Computed values

scheelite-type calcium wolframate (+1.5% uniaxial strain along [001]) was studied in SevenNet-l3i5 (machine-learned potential), where its volume equals 14 Å³ per atom. When unstrained CaWO4 (I41/a) is measured, the volume is 13.03 Å³/atom (diffraction). Within DFT (LDA), ScZnSe2 in P4/mmm is found to have a volume of 19 Å³ per atom. Cs4ZnP2 in R-3m (+1.6% biaxial strain in the (0001) plane) was studied in DFT-PBEsol, where its volume equals 42 Å³ per atom. Within MACE-MPA-0 (machine-learned potential), V2NbTaC2 in P3m1 is found to have a volume of 13 Å³ per atom. ZnSrGeS4 in I-4 was studied in DFT-r2SCAN, where its volume equals 24 Å³ per atom. ZrYP2 in P4/mmm was studied in DFT-r2SCAN, where its volume equals 20 Å³ per atom. Zn4SeTe3 in P4/mmm was studied in DFT-PBEsol, where its volume equals 22 Å³ per atom. NaLi2BiBr6 in R-3 was studied in PBEsol+D3, where its volume equals 27 Å³ per atom. W2SiP in P4mm was studied in DFT-PBEsol, where its volume equals 14 Å³ per atom. Lu2Ac2Te5S in Cm (-1.6% biaxial strain in the (010) plane) was studied in DFT-PBEsol, where its volume equals 31 Å³ per atom. silver dithionate (AgSO3) in P2_1/m was studied in DFT-PBEsol, where its volume equals 12 Å³ per atom. Within DFT-r2SCAN, CuAu-I AlGaAs2 is found to have a volume of 23 Å³ per atom. In2SeS5 in P1 was studied in rVV10, where its volume equals 26 Å³ per atom. Pd8Zr in I4/mmm was studied in DFT-r2SCAN, where its volume equals 15 Å³ per atom. SnNi8 in I4/mmm (-3% biaxial strain in the (001) plane) was studied in HSE03 (remark: doubtful), where its volume equals 12 Å³ per atom. Within DFT-PBEsol, ZnCaO2 in I4_1/amd is found to have a volume of 12 Å³ per atom. Mg2BaO3 in Immm was studied in MACE-MPA-0 (machine-learned potential), where its volume equals 14 Å³ per atom. Within mBEEF, palladium (Pd) in Fm-3m (+1.6% biaxial strain in the (110) plane) is found to have a volume of 15 Å³ per atom. Measurements on unstrained Pd (Fm-3m) find a volume of 14.71 Å³/atom (diffraction). Cu2IrFe in P4mm was studied in PET-OMat-S (machine-learned potential) (remark: not the ground state), where its volume equals 12 Å³ per atom. Ag2Te2Se in C2/m was studied in AM05, where its volume equals 25 Å³ per atom. Within DFT (LDA), TiAl2ZnO6 in R3 is found to have a volume of 9 Å³ per atom. SnBi2CaO6 in R3 (+1% uniaxial strain along [11-20]) was studied in HSE12 (remark: doubtful), where its volume equals 15 Å³ per atom. CsI2 in C2/m (+2% biaxial strain in the (100) plane) was studied in DFT (LDA), where its volume equals 49 Å³ per atom. Within DFT-PBEsol, GaSrAs in P3m1 is found to have a volume of 25 Å³ per atom. Na2SiGeH6 in Pm was studied in DFT-r2SCAN, where its volume equals 14 Å³ per atom. Within DFT-PBEsol, YGa4AlAs6 in P3m1 is found to have a volume of 24 Å³ per atom. Within PET-MAD-S 1.6 (machine-learned potential), BiMgK in P4/nmm (at 2 GPa) is found to have a volume of 31 Å³ per atom. Zn5Cd2MgTe8 in P3m1 was studied in PET-OMat-S+D3(BJ) (machine-learned potential), where its volume equals 30 Å³ per atom. SnCu2MgS4 in P-42m was studied in DFT-r2SCAN, where its volume equals 21 Å³ per atom. Within DFT-HSE06, Ge9C in R3m (+0.8% uniaxial strain along [0001]) is found to have a volume of 21 Å³ per atom. Within DFT-r2SCAN, Al2GaB2N5 in Imm2 is found to have a volume of 9 Å³ per atom. Within DFT-PBEsol, InHgAsSe in Cm is found to have a volume of 28 Å³ per atom.